[r2SCAN] ZnSb2O4 [P42/mbc, #135]: average volume per atom = 15.6 Å³ per atom; vs experimental value: volume 15.28 Å³/atom (diffraction)
[r2SCAN] FeCo4Ga3 [P4/mmm, #123]: bulk modulus B0 = 186 GPa
[r2SCAN] AgGaTe2 [I-42d, #122]: average volume per atom = 30.7 Å³ per atom; vs experimental value: volume 29.51 Å³/atom (diffraction)
[r2SCAN] ErSi(210) [Pnma, #62]: work function = 3.78 eV
[DD-r2SCANH with spin-orbit coupling] wolframite-type ScNbO4 [P2/c]: computed VBM–CBM gap = 5.79 eV; vs experimental value: band gap 4.8 eV (monoclinic wolframite-type, powder, UV-vis diffuse reflectance)
[r2SCAN] Sr3ZnTa2O9(01-12) [P-3m1, #164]: IP = 5.85 eV
[r2SCAN+rVV10] Tl2BaSe2 [R-3m, #166]: bulk modulus B0 = 28 GPa
[r2SCAN+rVV10] CsCrO3Cl [P21/c]: mass density = 3.44 g/cm3, ΔE vs. competing phases = 12 meV/atom, E_coh = 4.32 eV per atom